Calculated properties

CsZr3CoP2Se2 [P3m1] was studied in r2SCAN, where its mean atomic volume equals 21 Å^3/atom.
Within LDA against the same structure relaxed again, HfNiAs [R3m] (compare: structure) is found to have a total energy in the local density approximation minus that of the lower structure in the attempt's report of 69 meV per atom.
Within r2SCAN, LaCo₂ [P6/mmm] is found to have a shear modulus G of 37 GPa and a Young modulus of 97 GPa.
HfAl₂ [Fd3̄m] (pH: 7) was studied in a Pourbaix diagram (r2SCAN, with tabulated energies of ions and oxides), where its energy above the Pourbaix hull at pH = 7 and E = 1.23 V equals 8.75 eV/atom, its mole fraction of constituent elements other than O and H leached or evolved as gas at 1.23 V, pH 7 equals 0.00 % and its volume ratio of oxygen-containing solid products to the parent phase at pH 7 and 1.23 V equals 2.5.
AlP (aluminum phosphide) [P6₃cm] was studied in r2SCAN, where its density equals 1.55 g/cm³, its energy above the convex hull of competing phases equals 235 meV per atom and its cohesion energy equals 4.01 eV/atom. Experimentally, AlP (cubic, F-43m) has a density of 2.4 g/cm³ (300 K). Experimentally, AlP (zincblende, F-43m) has a cohesive energy of 198 kcal/mol.
Within the RPA on formation and cohesion (on r2SCAN's orbitals), anosovite-type tantalum(V) nitride is found to have a RPA formation energy of -1.06 eV/atom and a cohesive energy in the random-phase approximation of 7.07 eV/atom. Experimentally, it has a formation enthalpy of -849.8 kJ/mol (powder, high-temperature oxide melt drop solution calorimetry).
Within r2SCAN, Hf₃Si₃As₂Te [P4/nmm] is found to have a net spin moment of 0.0 μB/atom.
Co₁₈Ni₁₄IrCu₁₁ [R3m] was studied in r2SCAN (remark: the magnetic order is undecided), where its net spin moment equals 1.0 μB/atom.
Within r2SCAN, PbTcO3 [I4/mcm] is found to have a formation energy from the elements of -1.5 eV/atom.
HfW₂O₆(111̄) surface [P2₁/c] was studied in r2SCAN, where its r2SCAN molecular adsorption energy of CH₄ equals -0.58 eV.
Within r2SCAN, Rb2Sc9Te12 [P-31m] is found to have a density of 4.86 g/cm³, an energy above the convex hull of competing phases of 9 meV per atom, a cohesion energy of 4.25 eV/atom and an electronic density of states at the Fermi level N(E_F) of 0.23 per eV per atom.
schiavinatoite (NbBO₄) was studied in an optimally tuned hybrid (PBE-based), where its short-range HFX fraction α_SR (tuned) equals 24.3 % and its spread Ω of the Wannier function used in the optimal tuning equals 1.05 Å².